Simulation summary

Q: What does PET-OMat-S (machine-learned potential) give for NiAl₂Ru₂ (P4/m)?
A: The cell volume per atom is 13.1 Å3/atom.

Task: estimate the PBEsol result for Cu₅P₂ (Ibam).
Answer: cell volume per atom 12.1 Å3/atom

Task: estimate the r2SCAN result for Ca₂Y₄Ag₃ (Amm2).
Answer: cell volume per atom 28.0 Å3/atom

Task: estimate the PET-OMat-S (machine-learned potential) result for Hf₄ZrRh (P4/mmm).
Answer: cell volume per atom 20.8 Å3/atom

Task: estimate the r2SCAN+D3(BJ) result for ordered ZnTe₀.₇₅Se₀.₂₅ (R3̄m).
Answer: cell volume per atom 26.8 Å3/atom

Q: What does PET-OMat-S (machine-learned potential) give for TaMnFeSn (F4̄3m)?
A: The cell volume per atom is 14.4 Å3/atom.

Q: What does PET-OMAD-S (machine-learned potential) give for Pt₉Ag₅Au (Cm)?
A: The cell volume per atom is 15.5 Å3/atom.

Task: estimate the PBEsol result for FeSbO4 (Cmmm) (remark: doubtful: it relaxed to a cell whose proportions differ from the given one's by over 8%).
Answer: cell volume per atom 11.2 Å3/atom

Q: What does PBEsol give for WC-type niobium nitride (remark: doubtful: it relaxed to a cell whose proportions differ from the given one's by over 8%)?
A: The cell volume per atom is 10.6 Å3/atom.
Measurements on it find a volume of 10.44 Å³/atom (diffraction).

Task: estimate the MACE-MPA-0 (machine-learned potential) result for MnPd₄Cu₂Ni₂ (Imm2).
Answer: cell volume per atom 13.6 Å3/atom

Q: What does MACE-MPA-0 (machine-learned potential) give for SrCa3Zn4O8 (Pm)?
A: The cell volume per atom is 12.9 Å3/atom.

Q: What does r2SCAN give for ordered In₀.₅Al₀.₂₅Ga₀.₂₅Ag₃ (I4/mmm)?
A: The cell volume per atom is 17.6 Å3/atom.

Q: What does PET-OMAD-S (machine-learned potential) give for Ga₇N₃Sb₄ (R3)?
A: The cell volume per atom is 19.3 Å3/atom.

Q: What does PBEsol give for HfFeGe (I4/mmm)?
A: The cell volume per atom is 15.3 Å3/atom.

Task: estimate the HSE06+D3 result for Pt₃NiS₈ (R3̄m).
Answer: cell volume per atom 19.2 Å3/atom

Q: What does PET-OMat-S (machine-learned potential) give for RbDyO₂ (R3̄m)?
A: The cell volume per atom is 17.5 Å3/atom.
Experiment gives RbDyO2 (R-3m) a volume of 16.96 Å³/atom (diffraction).

Q: What does PET-OMAD-S (machine-learned potential) give for Cu₃PtZn (C2/c)?
A: The cell volume per atom is 12.5 Å3/atom.

Q: What does HSE06 give for FrHPo (Amm2)?
A: The cell volume per atom is 39.2 Å3/atom.

Q: What does PBEsol give for Nb₂CuCS₂ (P3m1)?
A: The cell volume per atom is 14.3 Å3/atom.

Task: estimate the r2SCAN result for HfZrCo2Ni2Zn2 (P-4m2).
Answer: cell volume per atom 13.5 Å3/atom

Q: What does PBEsol give for WGa₂SbO₈ (Cmmm)?
A: The cell volume per atom is 10.9 Å3/atom.

Q: What does r2SCAN give for CaSnO3 (R-3)?
A: The cell volume per atom is 13.4 Å3/atom.
Experiment gives it a volume of 13.29 Å³/atom (diffraction).

Task: estimate the SevenNet-0+D3(BJ) (machine-learned potential) result for Bi2Te2Se (Cm).
Answer: cell volume per atom 32.0 Å3/atom

Q: What does PBEsol give for ordered Al₀.₇₅Ga₀.₂₅SbO₄ (C2)?
A: The cell volume per atom is 10.3 Å3/atom.

Task: estimate the PBEsol result for Zr₂TiN (P6₃/mmc).
Answer: cell volume per atom 16.3 Å3/atom

Q: What does MACE-MPA-0 (machine-learned potential) give for Ru2CoAl3 (P-3m1)?
A: The cell volume per atom is 13.0 Å3/atom.

Task: estimate the PBEsol result for In₃Ga₃PAs₅ (P1).
Answer: cell volume per atom 24.9 Å3/atom

Q: What does MACE-MPA-0 (machine-learned potential) give for AgCuNiSn (P2₁/m)?
A: The cell volume per atom is 15.5 Å3/atom.

Q: What does MS-PBEl give for ordered Cd₀.₅Hg₀.₅Te (Pmn2₁)?
A: The cell volume per atom is 37.4 Å3/atom.

Q: What does MEAM (force field) give for Fe3Co2Ni (P4mm)?
A: The cell volume per atom is 11.4 Å3/atom.

Task: estimate the HSE06 result for Sc₂AlN₃ (C2/m).
Answer: cell volume per atom 10.3 Å3/atom

Q: What does HSE06 give for α-Zr₂N₂S?
A: The cell volume per atom is 14.4 Å3/atom.
In experiments on it, the volume is 14.43 Å³/atom (diffraction).